r2SCAN+D3(BJ)-ATM predicts that monoclinic Ag3NaBr3I in Cm (remark: doubtful: it includes the strain energy of another functional's geometry) has an enthalpy of mixing ΔH_mix from the I-42m end members Ag4Br3I and Na4Br3I of 0.837 meV/atom.

HISS gives monoclinic CuCl3 in C2/m a highest spin moment of any atom of 0.827 Bohr magnetons.

OFR2 gives beta-tin in I41/amd (under biaxial strain of +1.6% in the (100) plane) an electronic density of states near the Fermi level (within about 0.2 eV) of 0.467 states/eV per atom, an average v_F of 12.46 10⁵ m/s, a strain energy E_s of 3.282 meV/atom and a direction-averaged in-plane stress σ_ip (positive for tension) of 1.120 GPa.

GGA-PBEsol gives ScCo2Sn in Fm-3m (remark: without LO-TO splitting) a highest Γ-point phonon frequency of 266 cm-1.

mBJ predicts that monoclinic Hg3CdSSeTe2 in Cm has a calculated direct gap E_g,dir of 0.400 eV.

HSE predicts that orthorhombic Sr2Ta2O7 (strontium pyrotantalate) in Cmcm has a calculated direct gap E_g,dir of 4.462 eV. In the lab, Sr2Ta2O7 (Cmcm) shows a band gap of 4.6 eV (powder).

SevenNet-l3i5 (machine-learned potential) predicts that orthorhombic Mo4RuNb in Cmmm has a ΔH_f of 0.0 eV/atom.

r2SCAN+rVV10 predicts that triclinic Y2Cl2I3Br in P1 (remark: doubtful) has an electron band mass of 1.37 m_e.

GGA-PBEsol gives orthorhombic Pb2RbCsI6 in Pmn21 an electron band mass of 0.48 m_e.

LDA predicts that AgGaS2 in R3m (remark: without LO-TO splitting) has a highest Γ-point phonon frequency of 383 cm-1. As measured, AgGaS2 (I-42d) has a highest zone-centre phonon of 368 cm⁻¹ (a transverse E mode).

r²SCAN gives Sc2GeC in P63/mmc a ΔH_f of -0.8 eV/atom.

r²SCAN predicts that trigonal SnTi2HfC4 in P3m1 has a ΔH_f of -0.2 eV/atom.

EAM (force field) gives cubic AgPt6Mg in Fm-3m a mean atomic volume of 15 Å3/atom.

SOGGA predicts that Ba2Ca2As2O in I4/mmm has a wavenumber of the lowest-lying optical phonon at the Brillouin zone centre (negative if imaginary) of 66.96 cm-1.

PET-MAD-S 1.6 (machine-learned potential) gives orthorhombic PtNa2Se2 in Cmc21 a mean atomic volume of 23 Å3/atom.

GW (G₀W₀@HSE06) gives monoclinic C2BiO3 in C2/m a calculated energy band gap of 4.5 eV.

PBEsol+U predicts that rhombohedral IrLu2MgO6 in R-3 (using the MgLu2CoO6 cell parameters) has an electronic density of states near the Fermi level (within about 0.2 eV) of 0.517 states/eV per atom, a spin polarization near E_F of -32.01 % and a highest spin moment of any atom of 0.368 Bohr magnetons.

HSE predicts that cubic IrSrCsH6 in F-43m has a calculated direct gap E_g,dir of 4.274 eV.

PET-OMat-S (machine-learned potential) predicts that trigonal Ta4Ti2CN5 in P3m1 has a stiffness matrix element C44 of 125.7 GPa, a Hill-averaged Poisson ratio of 0.251, a longitudinal wave speed c_L in a polycrystal of 6.710 km s⁻¹, a polycrystalline transverse sound velocity of 3.869 km s⁻¹ and a Debye temperature derived from elastic moduli of 580.2 K.

HSE predicts that Li2AuH5 in I4mm has a calculated energy band gap of 0.9 eV.

HSE06+BSE gives tetragonal SnO2 (tin dioxide) in I-4 an electron–hole binding energy of the lowest direct excitonic state of 1.201 eV, a lowest bright exciton energy of 2.954 eV and a BSE refractive index at 589 nm of 1.808. In the lab, SnO2 (rutile, P42/mnm) shows an exciton binding energy of 0.033 eV (single crystal, 1.3 K, Rydberg of series n = 2 to 5, exciton absorption series). In the lab, SnO2 (tetragonal, P42/mnm) shows a refractive index of 1.997 (293 K).

PET-OMAD-S+D3(BJ) (machine-learned potential) gives LiZnSbO4 in I-4 a wavenumber of the lowest-lying optical phonon at the Brillouin zone centre (negative if imaginary) of 148.6 cm-1, an average κ_L at 300 K of 3.788 W/mK, a 300 K lattice thermal conductivity (LTC) transverse to the c axis of 2.930 W/mK, a lattice thermal conductivity κ_L along c at 300 K of 5.505 W/mK and a lattice thermal conductivity (κ_xx + κ_yy + κ_zz)/3 at 300 K with one isotope per element of 3.815 W/mK.

HSEsol+SOC gives rhombohedral GaIn3Mg2O8 in R-3m (under biaxial strain of -1.2% in the (11-20) plane) a calculated direct gap E_g,dir of 3.599 eV.

HSE predicts that orthorhombic CuFeB2 in Imm2 (remark: doubtful: a missing or small moment may come from starting with too little spin, or none) has a ΔH_f of 0.7 eV/atom.

r²SCAN gives Cd2SiS4 in I-42m (on the lattice of Hg2SiS4) a nearest-neighbor distance averaged over all atoms of 2.249 Å and an average nearest-neighbor distance at the 4-coordinate Cd site of 2.545 Å.

HSE gives rhombohedral Cd7SeTe6 in R3m a calculated direct gap E_g,dir of 1.280 eV.

HSE gives CaBiTe3 in C2/m (remark: doubtful: it relaxed to a cell whose proportions differ from the given one's by over 8%) a calculated direct gap E_g,dir of 1.182 eV.

HSE predicts that tetragonal Ga2CuTi in P4/mmm has a calculated energy band gap of 0.0 eV.

LDA gives ZrAuAl2 in P4/mmm a wavenumber of the lowest-lying optical phonon at the Brillouin zone centre (negative if imaginary) of 89.37 cm-1.

SCAN predicts that tetragonal AuAg2 in I4/mmm (under biaxial strain of +2% in the (001) plane) has an electronic density of states near the Fermi level (within about 0.2 eV) of 0.262 states/eV per atom, an average v_F of 12.26 10⁵ m/s, a strain energy E_s of 3.178 meV/atom and a direction-averaged in-plane stress σ_ip (positive for tension) of 1.515 GPa.

optPBE-vdW gives cubic PbCuPtMg in F-43m a mean atomic volume of 19 Å3/atom.

HISS predicts that TaSi in Cmcm has a wavenumber of the lowest-lying optical phonon at the Brillouin zone centre (negative if imaginary) of 153.4 cm-1.